Computed values

compound & symmetry & case & theory & remark & volume [Å³/atom] & expt. \\
\hline
RbCsO & F-43m, cubic & - & GGA-PBEsol & - & 27 & - \\
LaCuAl6 & P4/mmm, tetragonal & - & DFT-LDA & - & 18 & - \\
LiPr2O3H & Immm, orthorhombic & - & r2SCAN meta-GGA & - & 12 & - \\
Sr2Lu2Cu2SeS5 & Cm, monoclinic & - & HSE06 hybrid DFT & - & 22 & - \\
GaAlPAs & R3m & -2% uniaxial strain along [0001] & GFN1-xTB (tight binding) & - & 22 & - \\
Ta2ZnAl & Amm2, orthorhombic & - & r2SCAN meta-GGA & - & 16 & - \\
TaNbMo8 & P-1, triclinic & - & PET-MAD-S 1.6 (machine-learned potential) & - & 16 & - \\
GaBr2I & C2/m, monoclinic & at 4 GPa & PET-OMAD-S+D3(BJ) (machine-learned potential) & - & 28 & - \\
CaNb2O6 & C2/m & - & MACE-MPA-0 (machine-learned potential) & - & 14 & CaNb2O6 (Pbcn): volume = 12.41 Å³/atom (diffraction) \\
copper trifluoride & R-3c, rhombohedral & - & HSE06 hybrid DFT & doubtful & 13 & - \\
PdPt2Bi2 & R-3m, rhombohedral & -1% biaxial strain in the (0001) plane & HSE06 hybrid DFT & - & 21 & - \\
InGaTeS5 & P1, triclinic & - & WC & - & 26 & - \\
TaNi2 & Cmmm, orthorhombic & - & HSE06 hybrid DFT & - & 13 & TaNi2 (I4/mmm): volume = 13.23 Å³/atom (diffraction) \\
RhCuTe4 & P2/m, monoclinic & -0.8% uniaxial strain along [100] & GGA-PBEsol & - & 24 & - \\
Al2In2N2PAs & P1, triclinic & - & r2SCAN+D3(BJ)-ATM+SOC & - & 17 & - \\
RuPdZn2 & P4/mmm & - & PET-OMAD-S (machine-learned potential) & - & 13 & - \\
InGaZnO4 & R3m & at 8 GPa & GGA-PBEsol & - & 11 & - \\
Ga2S2Te & I41md, tetragonal & - & PET-OMAD-S (machine-learned potential) & - & 25 & - \\
TiCu2Pt & P4mm & - & GGA-PBEsol & - & 13 & - \\
PtBiTe & Pmn21, orthorhombic & - & HSE06 hybrid DFT & - & 26 & - \\
Pb5Se4Te & R-3m, rhombohedral & -2% biaxial strain in the (0001) plane & GFN1-xTB (tight binding) & - & 26 & - \\
Cd4Zn3S6Se & R3m, rhombohedral & - & vdW-DF2 & - & 26 & - \\
RbK2LaCl6 & R3, rhombohedral & +4.5% uniaxial strain along [0001] & PET-MAD-S 1.6 (machine-learned potential) & - & 37 & - \\
GeSb2Se4 & R-3m & at 0.5 GPa & r2SCAN+rVV10 & - & 25 & - \\